First-principles data

Formula	Space group	Case	measured	Functional	Remark	Result
intermetallic TaNbRu3	Cmcm, No. 63	-	-	BEEF-vdW	doubtful: it includes the strain energy of another functional's geometry	enthalpy of formation -0.20 eV atom⁻¹
Sc10Sb3P5Te2	Amm2, No. 38	-	-	PBEsol	-	electronic density of states near the Fermi level (within about 0.4 eV) 0.270 states/eV per atom
Ga4BAs4Sb	R3m, No. 160	-	-	r2SCAN	-	a 3.966 Å; lattice parameter c 48.81 Å; mass density 5.329 g/cc; average nearest-neighbor distance ⟨d_NN⟩ 2.366 Å
intermetallic V3Ta2Al	P4/mmm, No. 123	lattice parameters set to V3W2Al values	-	optB88-vdW	-	electronic density of states near the Fermi level (within about 0.2 eV) 0.928 states/eV per atom
uranium disilicide	I4_1/amd, No. 141	-	formation enthalpy = -131 kJ/mol (direct-reaction calorimetry)	HSE06	-	enthalpy of formation -0.32 eV atom⁻¹
In3P2Sb	I4/mmm, No. 139	at a pressure of 1 GPa	-	r2SCAN	-	V/N 23.1 Å3/atom
Ba6SnO8	Fm-3m	+3% biaxial strain in the (001) plane	-	rigid-ion Morse (force field)	-	V/N 21.9 Å3/atom
intermetallic LiVPtHg	F-43m, No. 216	-	-	LDA	without LO-TO splitting	top zone-centre optical mode 394 1/cm
Sr3Al3Ge2TaO14	P321, No. 150	-	-	SevenNet-0+D3(BJ) (machine-learned potential)	-	G_H 45.61 GPa; aggregate Young's modulus Y (VRH) 118.2 GPa; C11 139.3 GPa; C12 63.25 GPa; C13 71.09 GPa; C33 189.3 GPa
C4Se6	P2_1/c, No. 14	-	-	PBEsol	doubtful: it includes the strain energy of another functional's geometry	enthalpy of formation 0.63 eV atom⁻¹
Zr2HfS2Se4	P3m1, No. 156	(0001) plane strained biaxially by +1.5%, remaining dimensions unchanged	-	rVV10	-	E(ε) − E(0) 4.725 meV per atom; average of the two in-plane principal stresses (tension taken as positive) 2.005 GPa
CdIn2SiO6	R3, No. 146	-	-	r2SCAN0	-	theoretical band gap 4.06 eV
intermetallic LaCu2Ga2	P4/nmm, No. 129	lattice parameters set to SrCu2Ga2 values	-	MACE-MPA-0 (machine-learned potential)	-	B_0 64 GPa
lead cadmium sulfide PbCd5S6	P3m1, No. 156	-	-	PBEsol	-	enthalpy of formation -0.55 eV atom⁻¹
Ge3Cl2Br4	P-3m1, No. 164	-	-	r2SCAN+rVV10	-	V/N 27.8 Å3/atom
yttrium cobalt boride YCo2B2	I4/mmm, No. 139	lattice parameters set to YCo2P2 values	-	PBEsol+DMFT	-	largest local d moment surviving at long times in the paramagnet 0.179 μB; max. instantaneous d moment 1.441 μB; quasiparticle mass enhancement 1.268
intermetallic Zn2PtSn	Cmc2_1, No. 36	-	-	r2SCAN	-	electronic density of states near the Fermi level (within about 0.2 eV) 0.318 states/eV per atom
barium strontium gold oxide Ba3SrAu2O	Cmme, No. 67	-	-	r2SCAN	doubtful: it includes the strain energy of another functional's geometry	enthalpy of formation -1.25 eV atom⁻¹
zirconium aluminum carbide Zr3AlC	Pm-3m, No. 221	+1% biaxial strain parallel to (001)	-	WC	-	theoretical band gap 0.00 eV
CBrF3	Cmc21	-	-	HSE06+BSE	-	E_B of the lowest-lying direct exciton 3.511 eV; lowest bright exciton energy 5.347 eV; n at 589 nm including e–h interaction 1.572
CdZn4S2Se3	Imm2	-3% biaxial strain in the (100) plane, other dimensions held	-	PBEsol	doubtful: two programs disagree under PBEsol	E(ε) − E(0) 20.75 meV per atom
cesium gold arsenide Cs5AuAs2	R-3m, No. 166	-	-	PBEsol	-	enthalpy of formation -0.41 eV atom⁻¹
intermetallic MgNi4Ga3	R-3m, No. 166	at a pressure of 8 GPa	-	r2SCAN	-	electronic density of states near the Fermi level (within about 0.2 eV) 0.412 states/eV per atom
intermetallic HfTa2Fe3	P4/mmm, No. 123	-	-	mBEEF	-	magnetic moment per atom 0.38 Bohr magnetons per atom
intermetallic Co3Cu3Sn2	Pmmm, No. 47	-	-	BLYP	-	magnetic moment per atom 0.11 Bohr magnetons per atom
intermetallic K2Ag	P6/mmm, No. 191	-	-	LDA	-	electronic density of states near the Fermi level (within about 0.2 eV) 0.386 states/eV per atom; mean Fermi speed 6.927 10⁵ m/s
intermetallic Nb8Mn	I4/mmm, No. 139	-	-	PBEsol	-	electronic density of states near the Fermi level (within about 0.2 eV) 1.147 states/eV per atom
SrAgAl	P-62m	on the lattice of SrAgIn	-	vdW-DF2	-	electronic density of states near the Fermi level (within about 0.2 eV) 0.671 states/eV per atom
FeRuPt4Ni4	P4mm	+0.75% biaxial strain in the (110) plane	-	HSEsol	-	magnetic moment per atom 0.85 Bohr magnetons per atom
Ti6Tl2O	Fm-3m	-	-	PBEsol	doubtful: the gap is so narrow that the bands may be crossed or inverted	theoretical minimum direct band gap 0.098 eV
CH4N2Se	Pnma	-	-	rVV10	-	V/N 11.8 Å3/atom
intermetallic Ti2W7	P-3m1, No. 164	uniaxial [1-100] strain of +3.6%, laterally clamped	-	r2SCAN	-	electronic density of states near the Fermi level (within about 0.2 eV) 0.692 states/eV per atom; E(ε) − E(0) 21.54 meV per atom; stress along the uniaxial loading direction (positive for tension) 12.04 GPa